Simulation summary

With r²SCAN, we obtain for Ac₂CdO₄ (Fmmm, no. 69) a volume of 16.9 Å³/atom.
Calculations on Au₂GaMg₃Y₃ (P6̄2m, no. 189) with MACE-MPA-0 (machine-learned potential) yield a volume of 23.1 Å³/atom.
With DFT-LDA, we obtain for Zn6GeO8 (Fm-3m) a volume of 9.9 Å³/atom.
With GGA-PBEsol, we obtain for ordered Mg₀.₅Zn₀.₅Se (Cm, no. 8) a volume of 24.2 Å³/atom.
With PET-OMAD-S (machine-learned potential), we obtain for MgSe₃TeZn₃ (P3m1, no. 156) a volume of 24.7 Å³/atom.
Measurements on La2O3 (Ia-3) find a volume of 18.62 Å³/atom (diffraction). With MACE-MPA-0 (machine-learned potential), we obtain for hexagonal La2O3 (P-3m1) a volume of 16.5 Å³/atom.
With N12, we obtain for CsRb2Au3SbAs (Cm) a volume of 32.6 Å³/atom.
Measurements on PuZn2 (Fd-3m) find a volume of 19.47 Å³/atom (diffraction). Calculations on PuZn₂ (Fd3̄m, no. 227) with SevenNet-0 (machine-learned potential) yield a volume of 19.2 Å³/atom.
With MACE-MPA-0 (machine-learned potential), we obtain for MnScSi (Pnma, no. 62) a volume of 15.7 Å³/atom.
With PET-OMat-S (machine-learned potential), we obtain for CMoTi (I4₁md, no. 109) a volume of 12.9 Å³/atom.
With r2SCAN+rVV10, we obtain for Sc3BiSe4TeS (Cm) a volume of 26.0 Å³/atom.
Calculations on Ba₂Br₂CN₂ (C2/m, no. 12) with GGA-PBEsol yield a volume of 25.8 Å³/atom.
Calculations on TaTiW (P3m1, no. 156) with r²SCAN yield a volume of 16.8 Å³/atom.
With WC, we obtain for Cd₃SeTe₄Zn₂ (Cm, no. 8) a volume of 30.7 Å³/atom.
With rSCAN, we obtain for GeHg₂P₄Pb (I4̄, no. 82) a volume of 24.8 Å³/atom.
With r2SCAN+rVV10, we obtain for Cd₂MgO₃ (Cc, no. 9) a volume of 14.5 Å³/atom.
With rev-vdW-DF2, we obtain for NiO₈Pt₃ (P3̄m1, no. 164) a volume of 11.3 Å³/atom.
With r²SCAN, we obtain for AuRbS₂ (Cmcm, no. 63) a volume of 34.6 Å³/atom.
With GGA-PBEsol, we obtain for NbTi₂ (I4/mmm, no. 139) a volume of 16.7 Å³/atom.
Calculations on Co₄Ir₂Ta₃V (Amm2, no. 38) with PET-OMat-S (machine-learned potential) yield a volume of 13.7 Å³/atom.
With SevenNet-l3i5 (machine-learned potential), we obtain for Ba₃La₃O₉Y (R3, no. 146) a volume of 19.6 Å³/atom.
With PET-OMat-S (machine-learned potential), we obtain for Ba2Cu2CoO2S2 (I4/mmm) (remark: doubtful: it relaxed to a cell whose proportions differ from the given one's by over 8%) a volume of 17.7 Å³/atom.
With r²SCAN, we obtain for Al₃Mg₂Rh (P6₃/mmc, no. 194) a volume of 16.7 Å³/atom.
With PET-MAD-S 1.6 (machine-learned potential), we obtain for Y2Ga6As3N5 (Amm2) a volume of 16.3 Å³/atom.